Calculated properties

GeI2 (#166); LDA; atomic volume: 33.3 Å³ per atom; vs expt.: GeI2 (P-6m2): volume 32.94 Å³/atom (diffraction)
Ir3La (#166); rev-vdW-DF2; atomic volume: 18.7 Å³ per atom
N2OTi2 (#36); PBEsol; atomic volume: 16.2 Å³ per atom
Be4TeSe3 (P-43m); GFN1-xTB (tight binding); atomic volume: 18.2 Å³ per atom
ordered Sc0.8Al0.2N (#87); PBEsol; atomic volume: 10.6 Å³ per atom
AlBSb2 (#160); LDA; atomic volume: 22.8 Å³ per atom
AlGa3P3Sb (#25); r2SCAN; atomic volume: 22.2 Å³ per atom
O6RuSnSr2 (#87); PBE (remark: not the ground state); atomic volume: 13.2 Å³ per atom
Se4TaTe4V (#3); PBE; atomic volume: 26.0 Å³ per atom
CoAl (C2/m); PBE; atomic volume: 12.1 Å³ per atom
Y2AlInN4 (Pmm2); PBEsol; atomic volume: 12.5 Å³ per atom
LaYAl2O6 (R32); r2SCAN; atomic volume: 10.5 Å³ per atom
GeSb2Te4 (#166); PBE; atomic volume: 31.2 Å³ per atom
GaLuO3 (#194); PBEsol; atomic volume: 11.7 Å³ per atom
AlGaO8Sc2Si (#8); PBEsol; atomic volume: 10.4 Å³ per atom
GeSSe (#156); LDA; atomic volume: 20.1 Å³ per atom
SnSi5Ge6 (Pm); GFN1-xTB (tight binding); atomic volume: 23.8 Å³ per atom
ordered Ta0.5Nb0.5N (#187); PET-OMat-S (machine-learned potential); atomic volume: 10.8 Å³ per atom
CdHf2 (#139); r2SCAN+rVV10; atomic volume: 21.3 Å³ per atom
Al3GaN2P2 (#156); PBEsol; atomic volume: 15.2 Å³ per atom
ZrO2 (Pca21); rigid-ion Morse (force field); atomic volume: 11.4 Å³ per atom; vs expt.: volume 11.28 Å³/atom (diffraction)
Al7Cu (#65); PBE; atomic volume: 15.9 Å³ per atom
WSnTe4 (Imma); PET-OMAD-S (machine-learned potential); atomic volume: 31.3 Å³ per atom
rhombohedral GeSe (#160); MACE-MPA-0 (machine-learned potential); atomic volume: 23.5 Å³ per atom; vs expt.: GeSe (Pnma): volume 22.57 Å³/atom (diffraction)